Computed values

At the DFT (PBE) level, IrNi3GeSi3 (No. 6) shows an atomic volume of 13.2 Å³/atom.

At the WC level, In (No. 194) shows an atomic volume of 25.8 Å³/atom. Experimentally, In (I4/mmm) has a volume of 25.49 Å³/atom (diffraction).

According to SevenNet-0 (machine-learned potential), Ni3Ag3Sn2 (Pmm2) (-1% biaxial strain in the (010) plane) has an atomic volume of 16.1 Å³/atom.

At the DFT (PBEsol) level, Ru4GeSn3 (No. 146) shows an atomic volume of 16.2 Å³/atom.

According to r2SCAN meta-GGA, La3Ti2AlO9 (No. 123) ((100) biaxial strain, ε = +1%) has an atomic volume of 11.9 Å³/atom.

According to GFN1-xTB (tight binding), SnGeSi6 (No. 160) ((0001) biaxial strain, ε = +1.2%) has an atomic volume of 23.6 Å³/atom.

At the DFT-LDA level, delta-NbN shows an atomic volume of 10.6 Å³/atom. Experimentally, it has a volume of 10.52 Å³/atom (diffraction).

At the PET-OMAD-S+D3(BJ) (machine-learned potential) level, Sr2IrVO6 (No. 87) ((110) biaxial strain, ε = +3%) shows an atomic volume of 11.8 Å³/atom.

At the vdW-DF-C09 level, L21 MnRh2Ti shows an atomic volume of 14.0 Å³/atom.

According to DFT (PBEsol), GeTaCSn (No. 156) has an atomic volume of 18.0 Å³/atom.

At the DFT (PBEsol) level, KCuVN2 (P-4m2) (-1% biaxial strain in the (001) plane) shows an atomic volume of 14.7 Å³/atom.

According to DFT (PBE), SiO2 (No. 180) has an atomic volume of 14.0 Å³/atom. In experiments on it, the volume is 13.23 Å³/atom (diffraction).